DFT results

Compound, Space group, System, experiment, Functional, Result
Ti7O9N2, C2/m, -, -, "r2SCAN, for the best-conducting or the mean polarisation", first plasmon energy Ep (best-conducting or mean polarisation) 2.12 eV
CaHfTeO6, "P312, No. 149", temperature: 300, -, r2SCAN meta-GGA, "phonon thermal conductivity κph in the direction where it is highest, from the Boltzmann equation with r2SCAN at 300 K 7.26 W m-1 K-1; mean κ_lat at 300 K with no phonon–isotope scattering (r2SCAN phonon BTE) 6.02 W m-1 K-1; four-phonon scattering fraction for heat-carrying modes at 300 K from the Boltzmann transport equation with r2SCAN 4.4 %; MFP below which phonons contribute 50% of κ_lat at 300 K (r²SCAN, BTE) 31.5 nm; lattice contribution to the thermal conductivity along a at 300 K (Boltzmann transport, r2SCAN functional) 7.26 W m-1 K-1; r2SCAN lattice thermal conductivity κL in the b direction at 300 K from the phonon Boltzmann equation 7.26 W m-1 K-1"
LaOS, Cmce, -, "band gap 2.56 eV (powder, diffuse reflectance)", HSE06 hybrid DFT, theoretical energy band gap 2.50 eV
MgCo2O4, Pnma, "(201) surface, no spin", -, r2SCAN meta-GGA, surface energy σ 2.42 J/m2